Sc7O2N5 [C2/m, #12], wavelength: 633, thickness: 10 by GGA-PBEsol => a* 4, b* (yellowness/blueness) -31, chroma in the L*a*b* color space 31, flat-surface absorptance averaged over the solar spectrum 47 %, visible light transmission (VLT) at 10 nm film thickness 93 %, hyperbolic window width ΔE 0.00 eV
Cs4ZnSb2 [R-3m] by r2SCAN+rVV10 => bulk modulus K 12 GPa
GaCr(BO3)2 [R-3, #148], temperature: 300, grain: 20, mass of: Ga, mass: 27.0 by Boltzmann equation in r2SCAN, with Ga's mass set to 27 (remark: without scattering by spins) => orientation-averaged phonon thermal conductivity at room temperature from the Boltzmann transport equation using r²SCAN and a modified mass for one element 32.90 W/(m·K), phonon thermal conductivity κph in the highest-κ direction at room temperature, from the Boltzmann equation with r2SCAN and a modified mass for one element 34.32 W/(m·K), lattice thermal conductivity along the least conductive direction at room temperature (BTE, r2SCAN, one element's atomic mass modified) 30.04 W/(m·K), ratio of maximum to minimum directional lattice thermal conductivity at room temperature from the Boltzmann transport equation with r2SCAN and an altered atomic mass for one element 1.14, κ_lat (avg., isotopically pure, 300 K, r2SCAN-BTE, mass of one element modified) 33.52 W/(m·K), BTE-calculated LTC along the a axis at room temperature using r2SCAN with one element assigned a different mass 34.32 W/(m·K)
Mg9Zn3N8 [P4/mmm] by r²SCAN => shear modulus G 31 GPa, modulus of elasticity 82 GPa
LaAg2GaS4 [I-42m, #121] by HSE06+D3 => calculated electronic band gap 1.12 eV
NaMoO2 [R-3m, #166] by r2SCAN+U => mean atomic volume 11.7 Å^3/atom
Ba6Ga2N6H2ClF [P-1, #2] by a learned potential, on a structure that the potential relaxed and DFT didn't => mean atomic volume of the structure optimised with a machine-learned potential and not with DFT 18.98 Å^3/atom, ΔEf with both energy and relaxation from an ML potential instead of DFT -1.096 eV per atom, ΔE_MLIP vs. competing phases (MLIP-relaxed, not DFT-relaxed) 92 meV atom⁻¹
Pb2SnGeTe4 [Cm], temperature: 300 by r²SCAN => κL along the highest-κ direction at room temperature (r2SCAN, BTE) 0.87 W/(m·K), average LTC at room temperature excluding isotope scattering, from r2SCAN Boltzmann transport calculations 0.70 W/(m·K), fractional four-phonon contribution to the inverse lifetime of heat-carrying phonons at room temperature from Boltzmann transport theory at the r2SCAN level 14.4 %, phonon mean free path at which the normalized cumulative κL reaches 0.5 (BTE with r2SCAN, T = 300 K) 8.9 nm, r2SCAN-BTE κl ∥ a at room temperature 0.50 W/(m·K), r2SCAN lattice thermal conductivity κL in the b direction at room temperature from the phonon Boltzmann equation 0.87 W/(m·K)
L10-ordered MnIr(110) surface by r²SCAN => electron work function 4.77 eV
r-BN by r²SCAN => mean atomic volume 9.3 Å^3/atom [measured: BN (F-43m): volume 5.91 Å³/atom (diffraction)]
tr3-CaSi2(20-25) surface by r2SCAN+rVV10 => surface formation energy 1.10 J m-2
MgZnSeS [P3m1] by HSE => calculated minimum direct band gap 3.05 eV, density ρ 3.62 g/cm^3, energy above the convex hull of competing phases 19 meV atom⁻¹